## Fe<sub>2</sub>CoPt (space group P4/mmm, No. 123)
r²SCAN results
incompressibility: 206 GPa

## RuReO4 (space group Pnc2), double counting: following, bands: r2scan, kelvin: 600
r2SCAN+DMFT at 600 K, paramagnetic results
DMFT-calculated electronic gap of the paramagnet: 0.0 eV
DMFT mass renormalization: 1.00
largest PM-state long-lived site magnetic moment along one axis calculated with DMFT: 0.00 μB
largest unscreened (instantaneous) local moment along one axis within DMFT: 1.33 μB

## Cu3Au-type Mn<sub>3</sub>Sb, double counting: fixed, kelvin: 600
PBEsol+DMFT at 600 K with a fixed double counting, paramagnetic results
DMFT-calculated electronic gap of the paramagnet: 0.0 eV
largest PM-state long-lived site magnetic moment along one axis calculated with DMFT: 3.40 μB
largest unscreened (instantaneous) local moment along one axis within DMFT: 3.59 μB

## Y<sub>2</sub>Mn<sub>2</sub>Cm<sub>2</sub>O<sub>5</sub>Te<sub>2</sub>F<sub>2</sub> (space group C2, No. 5)
HSE06 results
calculated E<sub>g</sub> (direct): 2.26 eV

## Li<sub>5</sub>Ni<sub>6</sub>O<sub>9</sub> (space group P1, No. 1)
r2SCAN+U results
crystal density: 5.05 g cm⁻³
energy relative to the most stable decomposition products: 38 meV/atom

## Fe<sub>2</sub>Ga<sub>2</sub>Te<sub>5</sub> (space group Pmn2<sub>1</sub>, No. 31)
r2SCAN+rVV10 results
crystal density: 5.78 g cm⁻³
energy relative to the most stable decomposition products: 25 meV/atom
E<sub>coh</sub> per atom: 3.39 eV per atom

## VMnAu (space group P4/nmm, No. 129)
PBEsol results
crystal density: 12.42 g cm⁻³
energy relative to the most stable decomposition products: 186 meV/atom
DOS(E<sub>F</sub>): 0.77 per eV per atom

## Ru<sub>2</sub>WO<sub>7</sub> (space group P2<sub>1</sub>/c, No. 14)
r2SCAN+rVV10 results
crystal density: 7.49 g cm⁻³
energy relative to the most stable decomposition products: 56 meV/atom
E<sub>coh</sub> per atom: 5.79 eV per atom
DOS(E<sub>F</sub>): 0.08 per eV per atom

## PdSc<sub>2</sub>O<sub>4</sub> (space group P2<sub>1</sub>/c, No. 14)
r²SCAN results
formation energy: -2.85 eV per atom

## Sn<sub>7</sub>NbS<sub>12</sub> (space group Pm, No. 6)
r²SCAN results
remark: the magnetic order is undecided
largest site-resolved magnetic moment: 0.59 μB
μ<sub>0M</sub>: 0.02 T
magnitude of the spin polarization at the Fermi level: 100 %
FM stabilisation energy against the most favourable competing order: 0.0 meV per magnetic atom

## KAuSe<sub>2</sub> (1 0 0) surface (space group P4/mbm, No. 127)
r2SCAN+rVV10 results
VBM depth below vacuum: 5.55 eV

## Ni<sub>2</sub>In<sub>2</sub>O<sub>5</sub> (space group P-1, No. 2)
r2SCAN+U results
formation energy: -1.56 eV per atom

## chalcopyrite ZnSnAs<sub>2</sub> (0 0 1) surface
r2SCAN+rVV10 results
surface energy: 0.88 J m⁻²

## CrBF6 (space group P-1)
r2SCAN+U results
mean atomic volume: 12.9 Å³ per atom

## AuIrO<sub>4</sub> (space group R-3m, No. 166)
r2SCAN+rVV10 results
crystal density: 9.75 g cm⁻³
energy relative to the most stable decomposition products: 72 meV/atom
E<sub>coh</sub> per atom: 4.30 eV per atom
DOS(E<sub>F</sub>): 0.31 per eV per atom

## Bi<sub>2</sub>O<sub>3</sub> (space group R3, No. 146)
r²SCAN results
calculated E<sub>g</sub> (direct): 2.66 eV
expt.: Bi2O3 (β, tetragonal, P-421c): band gap 2.58 eV

## high-temperature tetragonal La<sub>2</sub>CuO<sub>4</sub>
r2SCAN+U results
mean atomic volume: 13.5 Å³ per atom
expt.: La2CuO4 (Cmce): volume 13.63 Å³/atom (diffraction)

## Fe<sub>3</sub>AlIr<sub>2</sub>O<sub>9</sub> (space group P6<sub>3</sub>/mcm, No. 193)
HSE06 results
calculated bandgap energy: 1.12 eV

## LiMn<sub>2</sub>Ga (space group Fm-3m, No. 225), double counting: fixed, bands: r2scan, kelvin: 600
r2SCAN+DMFT at 600 K with a fixed double counting, paramagnetic results
DMFT-calculated electronic gap of the paramagnet: 0.0 eV
largest PM-state long-lived site magnetic moment along one axis calculated with DMFT: 3.42 μB
largest unscreened (instantaneous) local moment along one axis within DMFT: 3.59 μB

## CaBe(CO<sub>3</sub>)<sub>2</sub> (space group C222<sub>1</sub>, No. 20), gap: HSE06, wavelength: 589, thickness: 500
r²SCAN results
calculated Kane parameter E<sub>p</sub> for the transition across the lowest direct bandgap: 0.12 eV

## MoCr<sub>2</sub>Al<sub>8</sub> (space group C2/m, No. 12), spin polarisation off
r²SCAN results
incompressibility: 146 GPa

## ZrFeRu<sub>2</sub>B<sub>4</sub> (space group P-6m2, No. 187)
r²SCAN results
remark: the magnetic order is undecided
magnetization M: 0.60 Bohr magnetons per atom

## Y<sub>4</sub>CoSi<sub>2</sub> (space group Cm, No. 8)
r²SCAN results
crystal density: 4.75 g cm⁻³
E<sub>coh</sub> per atom: 4.92 eV per atom
DOS(E<sub>F</sub>): 0.474 per eV per atom

## NdYSc<sub>2</sub>O<sub>6</sub> (space group P4<sub>2</sub>/nmc, No. 137)
r²SCAN results
formation energy: -3.77 eV per atom